| Formula | Space group | System | Theory | Remark | Result | lab value |
|---|---|---|---|---|---|---|
| MgIn2SiSn2 | Ibam | - | PET-OMat-S (machine-learned potential) | doubtful: it relaxed to a cell whose proportions differ from the given one's by over 8%; without LO-TO splitting | highest phonon wavenumber at q = 0 (without LO–TO splitting) 209 cm^-1 | - |
| tetragonal PbSnCa2AsP | P4mm, no. 99 | biaxially strained by +2% in the (001) plane | r2SCAN | - | cell parameter a 4.339 Å; lattice parameter c 8.979 Å; calculated density 5.028 g/cm^3; average nearest-neighbor distance 2.671 Å; minimum first-shell coordination distance d_min of As 2.640 Å; d_max from As to its first coordination shell 3.070 Å | - |
| Mg2Pt4B | Cmmm | -2% biaxial strain in the (001) plane | MS-PBEl | - | electronic DOS in a window of about ±0.2 eV centered on the Fermi energy 0.299 states/eV per atom | - |
| La2Y4Li5Cd | I4/mmm | - | SevenNet-l3i5 (machine-learned potential) | without LO-TO splitting | highest phonon wavenumber at q = 0 (without LO–TO splitting) 261 cm^-1 | - |
| monoclinic RhLi2Rb2O4 | C2/m, no. 12 | cell parameters taken from K2Li2RhO4 | HSE06 | - | magnetic moment 0.11 μB/atom | - |
| tetragonal Cu4Ni3Rh | I4/mmm, no. 139 | - | LDA | - | magnetic moment 0.10 μB/atom | - |
| monoclinic C2H6Cd | P21/c, no. 14 | at p = 1 GPa | r²SCAN+D3(BJ) | - | atomic volume 9.2 Å³/atom | C2H6Cd (P21/c) at ambient pressure: volume = 11.16 Å³/atom (150 K, diffraction) |
| tetragonal SiO2 | I41/amd, no. 141 | - | LDA | - | atomic volume 8.4 Å³/atom | SiO2 (P3221): volume = 12.57 Å³/atom (diffraction) |